Crystal & Symmetry & System & Method & Remark & Result & lab value \\
\hline
Ca2SnO4 & Pbam & +3% biaxial strain in the (100) plane & hybrid DFT (HSE06) & - & calculated band gap Eg 4.26 eV & unstrained Ca2SnO4 (Pbam): band gap 5.05 eV \\
CuCoBr2I2 & P1 & - & DFT (r2SCAN) & - & ρ_calc 4.555 g/cm3; average nearest-neighbor distance ⟨dNN⟩ 2.435 angstrom; a-axis length 6.011 angstrom; unit cell dimension b 6.024 angstrom; lattice parameter c 6.742 angstrom; average of the 4 shortest interatomic distances from the Co site 2.460 angstrom & - \\
Re2GaC & P-6m2 & - & DFT (LDA) & doubtful: it includes the strain energy of another functional's geometry & formation energy from the elements 0.13 eV atom⁻¹ & - \\
WC-type ZrTe & - & - & DFT-PBEsol & doubtful & Fermi-surface average of vF 2.636 10⁵ m/s & - \\
KSb & P21/c & - & revTPSS & doubtful: it includes the strain energy of another functional's geometry & formation energy from the elements -0.46 eV atom⁻¹ & formation enthalpy -83 kJ/mol (298 K, thermochemical tables) \\
TiMoRu2 & P4/mmm & +1.6% biaxial strain in the (100) plane & AM05 & - & Fermi-surface average of vF 4.186 10⁵ m/s & - \\
C18H12P4 & P-1 & - & PET-OMat-S+D3(BJ) (machine-learned potential) & - & formation energy from the elements 0.19 eV atom⁻¹ & - \\
elpasolite Cs2AgInCl6 & - & - & evGW0@r²SCAN & - & calculated Eg (direct) 2.970 eV & - \\